BaIrSnO6 in P312 by DFT-PBEsol => volume per atom 16 Å³ per atom
Sc4Mn2Fe2Si3Ge in Pm, (010)-plane biaxial strain: +3% by HSE12 => computed energy band gap 0.0 eV
Mg2YAsO6 in R3 by SevenNet-l3i5 (machine-learned potential) => second-order elastic constant C44 76.23 GPa, VRH Poisson's ratio 0.288, isotropic aggregate VP 7.432 km s⁻¹, transverse sound velocity vt of the polycrystalline aggregate 4.057 km s⁻¹, Debye temperature derived from elastic moduli 600.2 K
AlW3 in Immm by DFT-r2SCAN => calculated density 15.41 g cm⁻³, ⟨dNN⟩ 2.678 Å, lattice parameter a 3.199 Å, b 4.433 Å, c-axis lattice parameter 8.793 Å, average nearest-neighbor distance at the 14-coordinate Al site 2.909 Å
Ru5Co in Pmmm by DFT-r2SCAN => near-Fermi-level density of states (DOS, window half-width ≈ 0.2 eV) 1.115 states/eV per atom
Sc2Pt6B in Fm-3m by DFT (LDA) => formation enthalpy -1.0 eV/atom
Re3P in I-4 by SevenNet-l3i5 (machine-learned potential) => min. optical phonon freq. at Γ (imag. as negative) 16.04 cm⁻¹
Pt2Pd3Si4 in P3m1, at a pressure of 10 GPa by BEEF-vdW => volume per atom 15 Å³ per atom
W5MoNi2 in P-4m2 by HSEsol => near-Fermi-level density of states (DOS, window half-width ≈ 0.2 eV) 0.740 states/eV per atom
ε-AuSn2 by DFT-r2SCAN => volume per atom 25 Å³ per atom; vs experiment: volume = 23.72 Å³/atom (diffraction)
CeNF in R-3m, [1-100]–[0001] shear strain: +3.6% by DFT-HSE06 (remark: doubtful) => electron effective mass 4.67 m_e
Y2Sc2InN5 in Imm2 by DFT-r2SCAN => 50th-percentile optical transition energy 5.358 eV
C14H24N2NiO15P4 in C2/c, at 4 GPa by DFT-HSE06 => net magnetization 0.0 Bohr magnetons per atom
Ba3LaCu4 in P4/mmm by PET-OMat-S (machine-learned potential) => formation enthalpy 0.0 eV/atom
RbPtO6I in P-31c by DFT-r2SCAN => calculated density 5.599 g cm⁻³, ⟨dNN⟩ 2.026 Å, lattice parameter a 5.193 Å, c-axis lattice parameter 12.79 Å
La2Ni17 in R-3m by DFT-HSE06 (remark: doubtful: it includes the strain energy of another functional's geometry) => formation enthalpy -0.2 eV/atom
FePd2 in Pnma by OFR2 => net magnetization 1.3 Bohr magnetons per atom
Sc4ZrO in C2/c by MACE-MPA-0 (machine-learned potential) => formation enthalpy -1.0 eV/atom
L10 NiFe in P4/mmm by DFT-PBEsol => volume per atom 11 Å³ per atom; vs experiment: volume = 11.49 Å³/atom (diffraction)
Co3Ni in R-3m, ε_biax = +3% in the (0001) plane, all other strains zero by DFT-PBEsol => net magnetization 1.4 Bohr magnetons per atom
InAlB2P4 in P3m1, (0001)-plane biaxial strain: -4.5% by SCAN+rVV10 => volume per atom 16 Å³ per atom
BaZnSi in P63/mmc by DFT-PBEsol => volume per atom 26 Å³ per atom; vs experiment: volume = 26.90 Å³/atom (diffraction)
Sr2ZnH6 in P-3m1 by SevenNet-0 (machine-learned potential) => second-order elastic constant C44 20.62 GPa, VRH Poisson's ratio 0.244, isotropic aggregate VP 4.193 km s⁻¹, transverse sound velocity vt of the polycrystalline aggregate 2.438 km s⁻¹, Debye temperature derived from elastic moduli 355.0 K
TiMo3Co8 in P3m1 by DFT-PBEsol => formation enthalpy -0.1 eV/atom